Calculated properties

1. hexagonal Lu2 Se4 Zn1 [P63mc, no. 186]: an optimally tuned hybrid (PBE-based) tuned SR EXX fraction 38.9 %, ⟨r²⟩ − ⟨r⟩² of the Wannier function used for tuning 2.48 Å²
2. LiTi2B6 [C2/m]: PBEsol calculated VBM–CBM gap 0.00 eV
3. monoclinic O6 P2 Pt1 [C2/c, no. 15]: r2SCAN calculated VBM–CBM gap 1.28 eV
4. TlNi2GeO3(AsO4) [R-3], (0001) surface: r2SCAN+U+rVV10 ionization potential 5.82 eV
5. monoclinic Ag1 Ba4 Cu5 (001) [P21/m, no. 11]: r2SCAN E_vac − EF 2.37 eV
6. Bi2O3 [Pa-3], neutral Bi vacancy: r2SCAN net magnetic moment of the vacancy supercell relative to the pristine supercell 1 Bohr magnetons
7. triclinic Ag1 Ni3 Pd2 [P-1, no. 2]: r2SCAN volumetric mass density 10.35 g/cm3, formation energy ΔEcp relative to the most competing phases 71 meV atom⁻¹, E_coh per atom 4.13 eV/atom, electronic DOS g(EF) 0.69 per eV per atom
8. tetragonal Ac1 Al1 O6 Sr1 Ti1 (210) [P4/nmm, no. 129]: r2SCAN E_surf 1.47 J m⁻²
9. Ga7Ti8IrO28 [P1]: HSE06 atomic volume 12.8 Å³ per atom
10. TaPt8Cu3 [C2/m]: r2SCAN magnetic moment per atom 0.00 μB per atom
11. Mn3Ga4 [C2/m], (010) surface: r2SCAN E_surf 1.16 J m⁻²
12. tetragonal Ca4 Pt1 [I4/mmm, no. 139]: r2SCAN calculated VBM–CBM gap 0.00 eV
13. Hf12O23 [P1], no spin: r2SCAN atomic volume 11.8 Å³ per atom
14. triclinic Cu7 K1 S4 [P1, no. 1]: r2SCAN magnetic moment per atom 0.00 μB per atom
15. tetragonal Al1 Co2 Nb1 [P4/mmm, no. 123]: r2SCAN magnetic moment per atom 0.00 μB per atom [experimental value: Al1 Co2 Nb1 (Fm-3m): saturation moment per atom 0.338 μB (at 4.2 or 5 K)]
16. monoclinic Cd4 Cl1 H1 S4 [P21/m, no. 11]: r2SCAN+rVV10 magnetic moment per atom 0.00 μB per atom
17. Rb2GaSb2 [Pnma]: r2SCAN+rVV10 atomic volume 38.1 Å³ per atom [experimental value: volume 38.61 Å³/atom (diffraction)]
18. hexagonal Er1 Ga1 Pt2 (0001) [P63/mmc, no. 194]: r2SCAN E_surf 1.56 J m⁻²
19. Ge2TeSe [P21/m]: HSE06 calculated VBM–CBM gap 0.45 eV
20. monoclinic trititanium pentaoxide (Ti3O5) [C2/m, no. 12]: HSE06 calculated VBM–CBM gap 0.00 eV [experimental value: band gap 0.3 eV (single crystal, 295 K, onset of optical conductivity from polarized reflectivity)]
21. monoclinic Sc1 Te3 [P21/m, no. 11]: r2SCAN+D4 energy per unit area required to peel a layer from the bulk 17.2 meV/Å^2
22. Cu2CdSn3S8 [P4332], (111) surface: r2SCAN+rVV10 E_surf 0.61 J m⁻²
23. hexagonal Co2 Ni3 Te1 [P63/m, no. 176]: r2SCAN atomic volume 13.6 Å³ per atom
24. rhombohedral O3 Po1 Sr1 [R-3, no. 148], elements: metals: r2SCAN formation energy E_f of the most favorable swap defect between two different elements 0.38 eV
25. orthorhombic Mg3 N1 P1 [Pnma, no. 62]: r2SCAN G-modulus 76 GPa, Young's modulus 180 GPa
26. rhombohedral Cl6 Lu1 Sc1 [R-3, no. 148]: r2SCAN volumetric mass density 3.50 g/cm3, formation energy ΔEcp relative to the most competing phases 42 meV atom⁻¹, E_coh per atom 4.48 eV/atom
27. cubic Pt1 Sb1 Tl1 [F-43m, no. 216]: r2SCAN+rVV10 ΔHf -0.16 eV/atom
28. hexagonal Al2 As1 Sb1 [P63mc, no. 186]: r2SCAN+rVV10 ΔHf -0.38 eV/atom
29. hexagonal Ir6 W1 (10-10) [P63/m, no. 176]: r2SCAN E_surf 3.13 J m⁻²
30. tetragonal Au2 Ta2 W3 [I4/mmm, no. 139]: PBEsol ΔHf -0.07 eV/atom
31. cubic Ti1 V2 W1 [Fm-3m, no. 225]: r2SCAN atomic volume 15.0 Å³ per atom
32. trigonal B3 Cd2 Ti2 (10-10) [P-3m1, no. 164]: PET-MAD adsorption energy of intact H2 from a machine-learned potential, with geometries optimized by the same potential -0.60 eV